First-principles data

When In2Ga3P4Sb [Cm] is calculated with HSEsol, the harmonic mean of the directional hole effective masses is 0.191 m_e and the ΔH_mix relative to In5P4Sb (Cm) and Ga5P4Sb (Cm) is 8.658 meV/atom. We ran GGA-PBEsol on Y2VBiO8 [I-4m2] (remark: doubtful) and found that its CBM effective mass is 1.27 m_e. We ran LDA on chalcopyrite CuGaSe2 [I-42d] and found that its V/N is 21 Å^3/atom. In experiments on it, the volume is 21.76 Å³/atom (293 K, diffraction). When Pb2SbI [R-3m] is calculated with PET-OMAD-S (machine-learned potential), the formation energy from the elements is -0.3 eV per atom. When orthorhombic SrSc2O4 [Ama2] (-0.5% (010) biaxial strain) is calculated with rigid-ion Morse (force field), the V/N is 18 Å^3/atom. We ran TM on tetragonal KHSe [I4mm] (remark: doubtful: it includes the strain energy of another functional's geometry) and found that its formation energy from the elements is -0.7 eV per atom. Experimentally, KHSe (R-3m) has a formation enthalpy of -35.9 kcal/mol (298 K). When CuAl2-type In2Cu (shear strain of +4.5% between the [001] and [100] directions) is calculated with GGA-PBEsol, the near-Fermi-level density of states (DOS, window half-width ≈ 0.2 eV) is 0.362 states/eV per atom, the energy relative to the unstrained structure is 2.859 meV/atom and the tangential stress is 1.203 GPa. We ran BEEF-vdW on Ga2AlPAs2 [I-4m2] and found that its elastic stiffness coefficient c13 is 45.97 GPa, its elastic stiffness coefficient c33 is 107.4 GPa, its elastic stiffness coefficient c44 is 51.06 GPa, its Poisson's ratio from the Hill-averaged bulk and shear moduli is 0.237, its Vickers hardness (empirical model) is 6.382 GPa and its longitudinal wave velocity of the polycrystalline aggregate is 5.409 km/s. We ran r2SCAN+rVV10 on tetragonal LuBiO2I2 [P4mm] and found that its V/N is 24 Å^3/atom. We ran LDA on tetragonal ordered Sr0.75Ca0.25H2 [I4/mmm] (remark: doubtful: the gap is so narrow that the bands may be crossed or inverted) and found that its calculated Eg is 0.1 eV. When tetragonal InGa2P2As [I-4m2] (+3.6% (001) biaxial strain) is calculated with SCAN, the calculated Eg is 0.7 eV. When orthorhombic RuB2 (+1% (010) biaxial strain) is calculated with optB86b-vdW, the V/N is 9 Å^3/atom. Experimentally, unstrained RuB2 (Pmmn) has a volume of 8.97 Å³/atom (diffraction).